Computed values

CdIn2SiO6 (R3), R3 order with 65% unlike pairs
functional: DFT-PBEsol
volume: 11.1 Å³/atom

orthorhombic C8O4Te2 (Pnnm, orthorhombic), biaxially strained by +2% in the (001) plane
functional: HSE06+D3
volume: 17.5 Å³/atom

monoclinic Nb2MoAl12 intermetallic (Cm, monoclinic)
functional: DFT-PBEsol
volume: 16.5 Å³/atom

hexagonal UAuGa intermetallic (P63/mmc, hexagonal)
functional: DFT-PBEsol
volume: 18.7 Å³/atom

orthorhombic GaB3N2As2 (Pmm2, orthorhombic)
functional: PET-MAD-S 1.6+D3(BJ) (machine-learned potential)
volume: 14.5 Å³/atom

monoclinic calcium vanadium oxide Ca3V2O8 (C2/m, monoclinic), -2.25% [010] uniaxial strain
functional: DFT-r2SCAN
volume: 12.9 Å³/atom

beta-BiFeO3 (Pnma, orthorhombic), at a pressure of 6 GPa
functional: DFT-PBEsol
remark: not the ground state; doubtful
volume: 10.9 Å³/atom
experiment: BiFeO3 (R3c) at ambient pressure: volume = 12.47 Å³/atom (295 K, diffraction)

hexagonal MnPtAl intermetallic (P63/mmc, hexagonal)
functional: DFT-PBEsol
volume: 14.1 Å³/atom